Simulation summary

Within MACE-MPA-0 (machine-learned potential), Hf4C3Se (Cmmm) is found to have a compression modulus of 219 GPa. PdMnLaSb2 (P4/nmm) was studied in SevenNet-0 (machine-learned potential) (remark: without LO-TO splitting), where its maximum zone-center phonon frequency (no LO-TO splitting) equals 218 cm-1. Within HSE06+D3, C6H3I2NSe3 (P-1) is found to have a calculated Eg^dir of 1.015 eV and a hole conductivity effective mass (directional harmonic mean) of 2.100 m_e. Within HSE06, ordered NaAl0.5Ga0.5S0.5Se1.5 (P1) is found to have a ρ of 3.338 g cm⁻³, a mean NN distance of 2.445 Å, a unit-cell parameter a of 6.479 Å, a b-axis length of 6.621 Å, a c-axis length of 6.609 Å and an average of the 4 shortest interatomic distances from the Na site of 2.875 Å. Within r2SCAN, NiAs-type MoN (at 1.5 GPa) is found to have an atomic volume of 10.0 Å³/atom. In the lab, MoN (P63mc) at ambient pressure shows a volume of 10.01 Å³/atom (diffraction). Within PBEsol0, Ag2BaSiSe2Te2 (Fmm2) (+3% uniaxial strain along [001], other dimensions held) is found to have a calculated Eg of 1.93 eV. Within r2SCAN, Ti3WO8 (Immm) (+1.2% biaxial strain in the (001) plane) (remark: doubtful: the average over energy may be far from the value at the Fermi level itself, and can even change the other way) is found to have a density of states within about 0.4 eV of the Fermi energy of 0.385 states/eV per atom. SnAl2O5 (Pnnm) was studied in r2SCAN, where its atomic volume equals 12.5 Å³/atom. Pt7Si (Fm-3m) was studied in r2SCAN, where its compression modulus equals 262 GPa. ZrSSe (P63mc) was studied in LDA+SOC, where its hole conductivity effective mass (directional harmonic mean) equals 0.270 m_e. BeMgSi2As4 (I-4) (-2% biaxial strain in the (001) plane) was studied in MACE-MPA-0 (machine-learned potential), where its atomic volume equals 21.4 Å³/atom. Al4Co2CuRu (I4/mmm) was studied in HSE06, where its density of states within about 0.2 eV of the Fermi energy equals 0.171 states/eV per atom, its modulus of rigidity (Hill average) equals 120.5 GPa, its aggregate Young's modulus Y (VRH) equals 297.6 GPa, its elastic stiffness coefficient c11 equals 344.6 GPa, its elastic stiffness coefficient c12 equals 95.63 GPa and its elastic stiffness coefficient c13 equals 131.2 GPa. Within r2SCAN+rVV10, CaMgMn4O10 (Amm2) (remark: not the ground state) is found to have a highest spin moment of any atom of 2.372 Bohr magnetons. Within HSE06, Zn2SnGeAs4 (Aem2) is found to have a calculated Eg of 0.21 eV. Within HSE06, IrKF6 (R-3m) is found to have a calculated Eg of 1.81 eV. Within r2SCAN, In3AuSr (I4mm) is found to have an atomic volume of 26.4 Å³/atom.